Calculated properties

Compound  Space group  Case  Theory  Remark  Result  lab value
hexagonal Hf3N  #182  Zr substituting for Hf (Zr_Hf), 1 out of 18  DFT-PBEsol  -  N(E) within ~0.4 eV of EF 0.558 states/eV per atom  -
trigonal Sc3HfSn2C2  #156  neutral Sc on the Hf site (Sc_Hf), 32-atom simulation cell  DFT (r2SCAN)  -  N(E) within ~0.4 eV of EF 0.331 states/eV per atom  -
Rb2KPdF6  I4/m  neutral K-on-Rb antisite, 30-atom cell  hybrid DFT (HSE06)  -  N(E) within ~0.4 eV of EF 0.279 states/eV per atom  -
tetragonal Sr2Ag3AlSn4  #115  neutral Ag on the Sn site (Ag_Sn) (site 1 of 3), 30-atom simulation cell  DFT (r2SCAN)  -  N(E) within ~0.4 eV of EF 0.284 states/eV per atom  -
tetragonal Ti4Rh2Pt2CuAg3Al4  #121  -  DFT-PBEsol  -  N(E) within ~0.4 eV of EF 0.593 states/eV per atom; Ti2RhPtCu2Al2–Ti2RhPtAg2Al2 mixing energy (P-4m2 endmembers as reference) 4.359 meV/atom  -
tetragonal Ca2AgIn8  #123  neutral Ag vacancy (V_Ag), 44-atom simulation cell  rev-vdW-DF2  -  N(E) within ~0.4 eV of EF 0.461 states/eV per atom  -
monoclinic TaMo4Si3  #15  neutral Si vacancy (V_Si) (next to 8 Mo and 2 Si), 32-atom simulation cell  r2SCAN+SOC  -  N(E) within ~0.4 eV of EF 0.593 states/eV per atom  -
Hf2CoAl8  Cmmm  -  r2SCAN+rVV10  -  N(E) within ~0.4 eV of EF 0.341 states/eV per atom  -
monoclinic IrNiSe4  #12  neutral Ir vacancy (V_Ir), 36-atom simulation cell  HSEsol  -  N(E) within ~0.4 eV of EF 0.293 states/eV per atom  -
rhombohedral ordered YTe0.5S0.5  #160  Se substituting for Te (Se_Te), 1 out of 13  OFR2  doubtful: the average over energy may be far from the value at the Fermi level itself, and can even change the other way  N(E) within ~0.4 eV of EF 0.317 states/eV per atom  -
hexagonal LaAuGe  #187  In substituting for Ge (In_Ge), 1 out of 12  HISS  -  N(E) within ~0.4 eV of EF 0.413 states/eV per atom  -
tetragonal LaSnSe  #139  neutral Se vacancy (V_Se), 30-atom simulation cell  DFT (r2SCAN)  -  N(E) within ~0.4 eV of EF 0.440 states/eV per atom  -
trigonal HfPdIn  #157  Sn substituting for In (Sn_In), 1 out of 9  hybrid DFT (HSE06)  -  N(E) within ~0.4 eV of EF 0.359 states/eV per atom  -
Sc4Ru7Ge6  Im-3m  As substituting for Ge, 1 in 12  vdW-DF3-opt1  -  N(E) within ~0.4 eV of EF 0.737 states/eV per atom  -
Ba8Ir4Cu3Au  R3m  -  DFT (LDA)  -  N(E) within ~0.4 eV of EF 0.638 states/eV per atom  -
cubic Cu3AsS4  #215  Cl substituting for S (Cl_S), 1 out of 16  DFT (r2SCAN)  -  N(E) within ~0.4 eV of EF 0.347 states/eV per atom  -
gamma′-Ni3Al  #221  -  DFT (LDA)  -  N(E) within ~0.4 eV of EF 1.069 states/eV per atom; spin polarization around the Fermi energy -14.16 %; maximum local spin moment 0.165 Bohr magnetons  ordered moment = 0.075 μB (cubic Cu3Au type (L1_2), for Ni, magnetisation)
tetragonal ScRu2Ge2  #139  -  DFT-PBEsol  -  N(E) within ~0.4 eV of EF 0.586 states/eV per atom  -
ZrMn4In  F-43m  Hf substituting for Zr, 1 in 4  DFT (r2SCAN)  -  N(E) within ~0.4 eV of EF 0.580 states/eV per atom; spin polarization around the Fermi energy -2.48 %; net magnetic moment of the simulation cell (spin only) 52.49 Bohr magnetons; maximum local spin moment 3.701 Bohr magnetons  -
FeRh2S4  I41/amd  Br substituting for S, 1 in 16  WC  -  N(E) within ~0.4 eV of EF 0.543 states/eV per atom; maximum local spin moment 1.652 Bohr magnetons  -
tetragonal LaRu2GeP  #107  neutral La self-interstitial (La_i), 25-atom simulation cell  r2SCAN+SOC  -  N(E) within ~0.4 eV of EF 0.377 states/eV per atom  -
trigonal ordered Si0.5Ge0.125Sn0.375  #156  -  revTPSS  -  N(E) within ~0.4 eV of EF 0.053 states/eV per atom  -
orthorhombic Ba2YPd3Sb4  #21  Ag substituting for Pd (Ag_Pd) (4-fold site), 1 out of 9  hybrid DFT (HSE06)  -  N(E) within ~0.4 eV of EF 0.238 states/eV per atom  -
tetragonal TiRu4Al3  #139  -  hybrid DFT (HSE06)  -  N(E) within ~0.4 eV of EF 0.545 states/eV per atom  -